First-principles data

Calculations on Li3ScAl2C3 (space group Imm2) with r2SCAN meta-GGA yield a theoretical density of 2.69 g/cm3, an energy relative to competing phases of 130 meV atom⁻¹ and an atomization energy per atom of 4.51 eV atom⁻¹.

Calculations on GaSi<sub>3</sub>C<sub>3</sub>N (space group #20) with r2SCAN meta-GGA yield a theoretical density of 4.03 g/cm3 and an atomization energy per atom of 5.94 eV atom⁻¹.

Calculations on CuCoO<sub>2</sub> (space group #12) with r²SCAN+U yield a volume per atom of 9.9 Å³/atom. As measured, CuCoO2 (R-3m) has a volume of 10.05 Å³/atom (diffraction).

Calculations on Nb<sub>10</sub>Mo<sub>2</sub>C<sub>11</sub> (space group #8) with r2SCAN meta-GGA yield a formation energy per atom of -0.53 eV atom⁻¹.

Calculations on the (101) facet of α-titanium(II) oxide (space group #12) with r2SCAN meta-GGA yield an E<sub>surf</sub> of 1.43 J m⁻².

With HSE06 hybrid DFT, we obtain for Mg<sub>2</sub>CoAl<sub>3</sub>O<sub>8</sub> (space group #166) a computed minimum vertical gap between the valence and conduction bands of 4.70 eV.

Calculations on TlLuW2O8 (space group C2/c) with r2SCAN meta-GGA yield a net magnetization of 0.00 μB per atom.

With HSE06 (on a learned potential's structures, which DFT didn't relax again where its forces were small, with any size correction from that potential's own relaxations, and in HSE06's lattice), we obtain for post-perovskite Fe2O3 (space group Cmcm) a HSE06 3D percolation barrier for interstitial H migration of 1.14 eV.

Calculations on LiLa<sub>2</sub>YTa<sub>2</sub>O<sub>8</sub>F<sub>4</sub> (space group #2) with HSE06 hybrid DFT yield a computed minimum vertical gap between the valence and conduction bands of 6.01 eV.

Calculations on the (10-11) facet of BaAlSi (space group #187) with r2SCAN meta-GGA (remark: on the Si side of (10−11), nearest to Ba and Si) yield a r²SCAN barrier height E<sub>b</sub> for dissociative chemisorption of gaseous NH<sub>3</sub> of 0.16 eV, a DFT-r2SCAN reaction barrier for NH<sub>3</sub> dissociation from the adsorbed molecular precursor of 0.82 eV, a r2SCAN TS energy for NH<sub>3</sub> dissociation relative to the gas-phase molecule and clean surface of 0.16 eV and an adsorption energy ΔE<sub>ads</sub> of NH<sub>3</sub> dissociated into neighboring fragments, calculated with r2SCAN of -0.85 eV.

With HSE06 hybrid DFT, we obtain for NaCa<sub>11</sub>Sb<sub>6</sub> (space group #129) a computed bandgap of 0.00 eV.

Calculations on CsRh<sub>4</sub>Ge<sub>2</sub>As (space group #129) with DFT (PBEsol) yield a shear modulus G of 35 GPa and a Young modulus of 86 GPa.

Calculations on L21 ScCu<sub>2</sub>Ga with r2SCAN meta-GGA yield a formation energy per atom of -0.40 eV atom⁻¹.

With r2SCAN meta-GGA, we obtain for the (103) facet of ScGa<sub>2</sub> (space group #74) an E<sub>surf</sub> of 1.06 J m⁻².

Calculations on the (010) facet of Mg<sub>2</sub>In<sub>3</sub> (space group #65) (slab: large) with r2SCAN meta-GGA yield an adsorption energy E<sub>ads</sub> of Cl at the r2SCAN level of -0.92 eV.

With DD-r²SCANH with spin-orbit coupling, we obtain for Pb2BeSi2O7 (space group P-421m) a bandgap difference (lowest direct − fundamental, DD-r2SCANH) of 0.33 eV.

Calculations on NiRuGa2 (space group P4/mmm) with r2SCAN meta-GGA yield a bulk elastic modulus of 203 GPa.

Calculations on the (0001) surface of MoSeS (space group P-3m1) with r²SCAN+rVV10 (remark: edges about 0.7 eV deeper on a face of like energy) yield an electron affinity (semilocal DFT) of 4.00 eV and an ionisation energy I at the semilocal level of 4.79 eV.

With r2SCAN meta-GGA, we obtain for Ag<sub>7</sub>V<sub>8</sub>O<sub>24</sub> (space group #1) a formation energy per atom of -1.87 eV atom⁻¹.

With DD-r²SCANH, we obtain for CaSiN2 (space group P212121) a computed bandgap of 5.46 eV. In experiments on CaSiN2 (Pbca), the optical gap is 4.5 eV (at an unstated temperature, by diffuse reflectance).

Calculations on Sr<sub>4</sub>Zn<sub>2</sub>Ge (space group #62) with RPBE yield a N adsorption energy (RPBE) of -0.96 eV.

Calculations on La<sub>3</sub>Pd<sub>15</sub>Bi<sub>2</sub> (space group #194) with r2SCAN meta-GGA yield a formation energy per atom of -0.57 eV atom⁻¹.

Calculations on a H interstitial defect in Cu<sub>3</sub>Cd<sub>2</sub>Zn<sub>2</sub>Al<sub>3</sub>Te<sub>8</sub>Se<sub>2</sub> (space group #5) with r²SCAN, against HSE06's band edges yield a donor ionization energy of 1.08 eV, an ionization energy of the deepest defect level, measured from the nearer band edge of 0.77 eV, a defect acceptor level above the valence band edge of 0.77 eV and a formation energy of H_i⁺ at the VBM of 0.93 eV.

With r2SCAN meta-GGA, we obtain for the (10-11) facet of Lu<sub>3</sub>CuSiSe<sub>7</sub> (space group #173) (remark: perhaps lowered by a distortion) an E<sub>surf</sub> of 0.60 J m⁻².